Calculated properties

DFT-HSE06 run on Tl2ZnF4 (I4/mmm) finished: ΔEf = -2.10 eV/atom
DD-PBE0 run on SrRuCdH6 (Cm) finished: calculated bandgap = 4.00 eV
DFT (LDA) run on In4BiSb3 (I4mm) (remark: doubtful: it relaxed to a cell whose proportions differ from the given one's by over 8%) finished: density of states within about 0.2 eV of the Fermi energy = 0.284 states/eV per atom
PBEsol+DMFT run on Y4FeRuNi2 (I4/mmm) finished: calculated bandgap = 0.00 eV
mBEEF run on La2PdCu (Amm2) finished: density of states within about 0.2 eV of the Fermi energy = 0.914 states/eV per atom, average vF = 3.524 10⁵ m/s
DFT-PBEsol run on Hf2Mo (Cmcm) finished: K0 = 135 GPa
PET-OMat-S (machine-learned potential) run on Pb3ZnS4 (P4/mmm) finished: ΔEf = -0.46 eV/atom
DFT-PBEsol run on RhSc3S6 (R-3) finished: CBM effective mass = 0.97 m₀
HSE06+D3(BJ) run on VS2 (R-3m), +1.6% biaxial strain in the (0001) plane, other dimensions held finished: calculated bandgap = 0.00 eV
MACE-MPA-0 (machine-learned potential) run on GaAlN2 (R-3m) finished: average volume per atom = 9.1 Å^3/atom
HSE12 run on Rh5Mg (Cmmm) finished: density of states within about 0.2 eV of the Fermi energy = 0.731 states/eV per atom
DFT-PBEsol run on Mo3Mn3Ir3Si2Ge (Imm2) finished: density of states within about 0.4 eV of the Fermi energy = 0.381 states/eV per atom, near-EF spin polarization = 30.22 %, modulus of rigidity (Hill average) = 108.4 GPa, E_VRH = 285.6 GPa, highest zone-center phonon frequency of the computed cell = 319.1 cm⁻¹, highest spin moment of any atom = 2.576 Bohr magnetons
HISS run on NaGaO2 (I-42d) finished: average volume per atom = 12.8 Å^3/atom; vs experiment: NaGaO2 (Pna21): volume = 13.12 Å³/atom (diffraction)
PBEsol+DMFT run on RhCuAl2 (Pmmm), on the lattice of AgCuAl2 finished: largest long-lived d-shell local moment in the paramagnetic state = 0.045 Bohr magnetons, largest instantaneous d-shell moment m_inst = 1.126 Bohr magnetons, quasiparticle mass enhancement = 1.038
DFT-r2SCAN run on Ag3As11 (Cm), +2% biaxial strain in the (001) plane finished: min. optical phonon freq. at Γ (imag. as negative) = 36.17 cm⁻¹
DFT-r2SCAN run on ZrSiN2O (Cc) finished: modulus of rigidity (Hill average) = 50.46 GPa, E_VRH = 134.1 GPa, Poisson's ratio (Hill) = 0.329, polycrystalline P-wave velocity = 7.494 km/s, isotropic aggregate VS = 3.783 km/s
MS-B86bl run on CaZr2Pt2 (I4/mmm) finished: density of states within about 0.2 eV of the Fermi energy = 0.477 states/eV per atom
HSEsol run on WGe (P2_13) finished: calculated bandgap = 0.00 eV
DFT-PBEsol run on RuIr (P-6m2) finished: resistivity ρ at 300 K = 8.0 uOhm cm
DFT-PBEsol run on Cd2Hg4Te3SSe2 (P1) finished: K0 = 47 GPa
DFT (LDA) run on Zr4TeSe3 (I4mm) finished: ΔEf = -1.22 eV/atom
PET-MAD-S 1.6 (machine-learned potential) run on Ta2WCO2 (Amm2) finished: min. optical phonon freq. at Γ (imag. as negative) = -63.66 cm⁻¹
PBEsol+DMFT run on FePt2Rh (I-4m2), at 4 GPa finished: calculated bandgap = 0.00 eV
DFT-PBEsol run on CaTe (P6_3/mmc), +1% uniaxial strain along [1-100] finished: average volume per atom = 31.8 Å^3/atom; vs experiment: unstrained CaTe (Fm-3m): volume = 31.93 Å³/atom (diffraction)